Simulation summary

Task: estimate the r2SCAN result for Au6 In1 Pd1 (space group P-6m2).
Answer: average volume per atom 17.6 Å³/atom

Q: What does r2SCAN give for Be1 H6 Li4 (space group Cc)?
A: The E_above_hull is 20 meV/atom, the cohesive energy per atom is 2.57 eV/atom and the D_calc is 0.72 g/cm³.

Task: estimate the r²SCAN+U+rVV10 result for Cl3 Fr1 Ni1 (space group P6_3/mmc).
Answer: ab-plane hole mass 5.0 m_e and hole eff. mass (c direction) 2.9 m_e

Q: What does r2SCAN give for CaPd2Al2 (space group I4/mmm)?
A: The imaginary part of the interband dielectric function at 3 eV is 4.0 and the imaginary part of the interband dielectric function at 5 eV is 4.5.

Q: What does r2SCAN give for In1 Ni4 Zn3 (space group R-3m)?
A: The ρλ product along the least favorable axis is 8.27 ×10⁻¹⁶ Ω m².

Q: What does r2SCAN give for Ca2 O7 Si2 Zn1 (space group P-42_1m)?
A: The avg. Bader charge (Ca) is 1.66 e, the avg. Bader charge (Zn) is 1.35 e, the avg. Bader charge (Si) is 3.30 e and the avg. Bader charge (O) is -1.61 e.

Task: estimate the r2SCAN result for Ge4 Ir1 Pd3 Y2 (space group P-4m2).
Answer: density of states at the Fermi level 0.49 per eV per atom

Task: estimate the r²SCAN+rVV10 result for Cl3 O1 Pt1 (space group P2/c).
Answer: avg. Bader charge (Pt) 1.10 e, avg. Bader charge (O) -0.27 e and avg. Bader charge (Cl) -0.28 e

Q: What does r2SCAN give for Co1 Mn2 N4 Ru1 (space group P1)?
A: The net spin moment is 0.00 μB/atom.

Q: What does r²SCAN+U give for AgFeO2 (silver iron oxide) (space group C2/c)?
A: The Curie–Weiss temperature is -66 K.
Experimentally, AgFeO2 (P63/mmc) has a Curie-Weiss temperature of -122 K (from the magnetic susceptibility, on a powder).

Task: estimate the r²SCAN+U result for Mn5SnO8 (space group C2).
Answer: shortest Mn–O bond length 1.89 angstrom and shortest Sn–O bond length 1.99 angstrom

Q: What does r2SCAN give for BaSrZn4 (space group Immm)?
A: The Drude plasma energy ħΩ_p is 4.34 eV, the rms electron group velocity at EF is 5.21 ×10⁵ m/s, the figure of merit ρ0λ is 15.6 ×10⁻¹⁶ Ω m², the minimum plasma energy ħω_p is 3.40 eV, the ωp,max is 5.11 eV and the figure of merit ρλ along the optimal transport axis is 12.1 ×10⁻¹⁶ Ω m².